Simulation summary

chromium niobate (Pnc2) / PBE / net magnetization: 0.5 μB/atom
CdRaSiTe4 (P2) / HSE06+D3 / theoretical band gap Eg: 1.4 eV
GdNa3O3 (Pm-3m) / HSE06 / theoretical band gap Eg: 2.7 eV
ScTiIn2 (P4/mmm) / r2SCAN / net magnetization: 0.1 μB/atom
poitevinite (CuSO4·H2O) / PBE / theoretical band gap Eg: 0.8 eV
calcite-type aluminum orthoborate / r2SCAN / mean atomic volume: 8 A^3/atom; vs experiment: volume = 7.91 Å³/atom (diffraction)
B2CoTi3 (P3m1) / r2SCAN / net magnetization: 0.0 μB/atom
CeGa3Ni5 (Cmcm) / r2SCAN / maximum local magnetic moment: 0.96 μ_B / modulus of the electron spin polarization P(EF): 0.0 %
Be2Br2CO3 (P321) / r2SCAN+rVV10 / mean atomic volume: 17 A^3/atom
Cs2Np2O7 (C2/m) / r2SCAN / formation energy: -2.8 eV per atom
silver aluminate (Pna21) / r2SCAN / mass density: 5.44 g cm⁻³ / energy relative to the most stable decomposition products: 83 meV/atom / energy of cohesion: 5.14 eV per atom
AcIr2Be2 (Fddd) / PBE / mean atomic volume: 18 A^3/atom
ordered BiI0.5Br0.5 (C2/m) / r2SCAN+D4 / mean atomic volume: 38 A^3/atom
CdGd2Pd2 (P4/mbm) / r2SCAN / theoretical band gap after filling with hydrogen: 0.00 eV
cubic Rb3Sb (Fm-3m) / HSE06 / theoretical band gap Eg: 1.2 eV; vs experiment: band gap = 1.0 eV (cubic, Li3Bi type, p-type)
CeTiGeH (P4/nmm) / PBE / net magnetization: 0.0 μB/atom